According to MACE-MPA-0 (machine-learned potential), tetragonal TiTaO4 (space group I-4m2) (under uniaxial strain of +1% in the [100] direction) has a volume of 12.5 Å³/atom.
Measurements on MoB (Cmcm) find a band gap of 0 eV (β, metallic, no gap). According to DFT (PBEsol), beta-MoB (space group Cmcm) has a calculated band gap of 0.00 eV.
At the DFT (r2SCAN) level, tetragonal HfWO4 (space group P4/mmm) shows a volume of 10.3 Å³/atom.
In the lab, SiO2 (P42/mnm) shows a density of 4.28 g/cm³ (stishovite, calculated from X-ray cell) and a = 4.178 Å (stishovite, 296 K, X-ray diffraction). According to DFT (PBE), stishovite (SiO2) (space group P4_2/mnm) has a density of 4.133 g/cm³, a mean distance to the nearest neighbour of 1.774 Å, a lattice constant a of 4.236 Å, a lattice constant c of 2.690 Å and a mean distance from the Si site to its 6 nearest neighbours of 1.796 Å.
At the rev-vdW-DF2 level, orthorhombic GaB3N2As2 (space group Pmm2) shows a volume of 15.0 Å³/atom.
At the DFT (PBEsol) level, monoclinic HfZr2TiSi4 (space group Pm) ((100)-plane biaxial strain: +0.8%) shows a longest distance from Zr to its first shell of neighbours of 2.929 Å and a strain normal to the (100) plane of -0.411 %.
At the MACE-MPA-0 (machine-learned potential) level, trigonal ordered Ge0.5Si0.5C (space group P3m1) (remark: doubtful: it relaxed to a cell whose proportions differ from the given one's by over 8%) shows a volume of 11.7 Å³/atom.
At the DFT (PBE) level, rhombohedral HfVCN (space group R3m) (remark: doubtful: it includes the strain energy of another functional's geometry) shows a formation energy of -0.98 eV/atom.
At the revPBE level, cubic VIr3 (space group Pm-3m) shows a formation energy of -0.48 eV/atom.
At the PET-OMat-S (machine-learned potential) level, tetragonal ordered W0.75Mo0.25O3 (space group P4) ((100)-plane biaxial strain: -3%, cell clamped out of plane) shows an energy relative to the unstrained cell of 21.95 meV/atom and a mean in-plane stress, positive in tension of -9.395 GPa.
At the PBE+D3(BJ) level, trigonal ordered Sn0.25Ge0.625Si0.125 (space group P3m1) shows a density of states within about 0.2 eV of the Fermi level of 0.105 states/eV per atom.
In experiments on unstrained Ta2O5 (Pmmm), the volume is 12.73 Å³/atom (diffraction). According to PET-MAD-S 1.6 (machine-learned potential), Ta2O5 (space group Pmm2) (+1% biaxial strain in the (001) plane) has a volume of 12.6 Å³/atom.
According to DFT (PBEsol), trigonal GaAlNP (space group P3m1) has a formation energy of -0.41 eV/atom.
At the SCAN level, hexagonal AgSnN (space group P6_3mc) (remark: doubtful: it includes the strain energy of another functional's geometry) shows a formation energy of 0.44 eV/atom.
At the hybrid DFT (HSE06) level, KYSTe (space group R3m) shows a calculated band gap of 2.06 eV.
According to PW91, Te2SnO6 (space group P21/c) (remark: doubtful) has a hole mass (harmonic mean over directions) of 2.890 m_e.